Q: What does PET-MAD-S 1.6 (machine-learned potential) give for ordered CsLiCdSe1.5S0.5 [No. 5] (remark: without LO-TO splitting)?
A: The maximum zone-center phonon frequency (no LO-TO splitting) is 331 1/cm.

Q: What does GGA-PBEsol give for Si7C [No. 6] (remark: without LO-TO splitting)?
A: The maximum zone-center phonon frequency (no LO-TO splitting) is 704 1/cm.

Task: estimate the MACE-MPA-0 (machine-learned potential) result for Pd4Ni [No. 71] (remark: without LO-TO splitting).
Answer: maximum zone-center phonon frequency (no LO-TO splitting) 193 1/cm

Q: What does r²SCAN give for ordered Mg0.25Zn0.75Te [No. 115] (remark: without LO-TO splitting)?
A: The maximum zone-center phonon frequency (no LO-TO splitting) is 293 1/cm.

Q: What does PET-OMAD-S (machine-learned potential) give for IrCo3Si4 [R3] (remark: without LO-TO splitting)?
A: The maximum zone-center phonon frequency (no LO-TO splitting) is 432 1/cm.

Q: What does PET-OMAD-S (machine-learned potential) give for L12 Pt3In [No. 221] (remark: without LO-TO splitting)?
A: The maximum zone-center phonon frequency (no LO-TO splitting) is 184 1/cm.

Q: What does GGA-PBEsol give for GeSi2 [I41/amd] (-1% uniaxial strain along [100]) (remark: without LO-TO splitting)?
A: The maximum zone-center phonon frequency (no LO-TO splitting) is 488 1/cm.

Q: What does GGA-PBEsol give for TiSi2C3 [No. 186] (remark: without LO-TO splitting)?
A: The maximum zone-center phonon frequency (no LO-TO splitting) is 853 1/cm.

Q: What does GGA-PBEsol give for thallium(I) hexafluoroantimonate [No. 166] (remark: without LO-TO splitting)?
A: The maximum zone-center phonon frequency (no LO-TO splitting) is 605 1/cm.

Task: estimate the r2SCAN+D4 result for ZnInGaS4 [No. 82] (on the lattice of ZnInGaSe4) (remark: without LO-TO splitting).
Answer: maximum zone-center phonon frequency (no LO-TO splitting) 317 1/cm

Q: What does GGA-PBEsol give for B1 indium mononitride (-2.4% biaxial strain in the (110) plane) (remark: without LO-TO splitting)?
A: The maximum zone-center phonon frequency (no LO-TO splitting) is 358 1/cm.
In the lab, InN (F-43m) shows a highest zone-centre phonon of 457 cm⁻¹ (film, Raman scattering).

Q: What does r²SCAN give for MoFe2InN [No. 123] (remark: without LO-TO splitting)?
A: The maximum zone-center phonon frequency (no LO-TO splitting) is 521 1/cm.